HSE06@PBE predicts that the rocksalt LiCl(110) surface (slab thickness = 14.3 Å) has a calculated direct band gap of 6.396 eV. Experiment gives bulk LiCl (Fm-3m) an optical gap of 8.6 eV (lowest absorption peak). LDA (VWN) gives a sheet of α-HgI2 (P42/nmc) (1 layer) a calculated direct band gap of 1.759 eV. In experiments on bulk HgI2 (P42/nmc), the band gap is 2.13 eV (300 K). DFT (PBEsol) gives the monoclinic ordered Hf0.5Zr0.5S2(010) surface (No. 11) (slab thickness = 3.8 Å) a calculated direct band gap of 1.883 eV. PBE+D3(BJ) gives the rhombohedral ordered InP0.4As0.6(11-20) surface (No. 160) (slab thickness = 6.5 Å) a calculated direct band gap of 0.883 eV. Measurements on InP0.4As0.6 (alloy, F-43m) find a band gap of 0.79 eV (film, 77 K, photoluminescence). HSE06@PBE gives a 2D sheet of monoclinic ordered HfS0.5Se1.5 (No. 12) (2 monolayers) a calculated direct band gap of 1.385 eV. Experiment gives bulk HfS0.5Se1.5 (alloy, P-3m1) a band gap of 1.35 eV (300 K, optical absorption edge). hybrid DFT (HSE06) gives rhombohedral ordered CaSe0.5Te0.5 (No. 166) a calculated direct band gap of 3.369 eV. DFT-LDA gives rhombohedral Cd1 In1 O4 Sc1 (No. 160) a calculated direct band gap of 1.335 eV. hybrid DFT (HSE06) gives a 2D sheet of α-GeSe (2 monolayers) a calculated direct band gap of 1.489 eV. As measured, GeSe (Pnma) has a smallest direct gap of 1.52 eV (nanostructure, 4 layers, diffuse reflectance).